Calculations on tetragonal AgAuBInS<sub>4</sub> [I-4, no. 82] with DFT-r2SCAN yield a hole mass (harmonic mean over directions) of 0.759 m_e.
With DFT-r2SCAN, we obtain for Ag2In2SeSTe2 [P1] a formation energy of -0.5 eV/atom.
In the lab, MgAl2O4 (Fd-3m) shows a volume of 9.87 Å³/atom (diffraction). Calculations on MgAl2O4 [R3m] with rigid-ion Morse (force field) yield a volume of 9 Å³/atom.
With DFT-PBEsol, we obtain for orthorhombic Pb<sub>3</sub>Si<sub>5</sub> [Pmm2, no. 25] a transverse speed of sound in a polycrystal of 1.746 km/s and an elastic Debye temperature of 196.1 K.
Calculations on monoclinic Cd<sub>2</sub>MgSeTe<sub>2</sub> [Cm, no. 8] (at a pressure of 8 GPa) with DD-r²SCANH yield a computed smallest direct gap of 2.714 eV.
Calculations on AuIn3 [Pmm2] with DFT-PBEsol yield a density of states within about 0.2 eV of the Fermi level of 0.427 states/eV per atom, a mean Fermi velocity of 12.43 10⁵ m/s, a shear modulus (Hill average) of 5.79 GPa, a Young's modulus (Hill average) of 16.82 GPa, a Drude plasma energy (mean over directions) of 9.743 eV and a resistivity times mean free path, ρλ (mean over directions) of 7.199 10⁻¹⁶ Ω m².
With DFT-r2SCAN, we obtain for NbPt3 [Pm-3m] a density of states within about 0.2 eV of the Fermi level of 1.284 states/eV per atom and a mean Fermi velocity of 2.540 10⁵ m/s.
Calculations on BaGa3Sn [I4mm] with DFT-PBEsol yield a volume of 24 Å³/atom.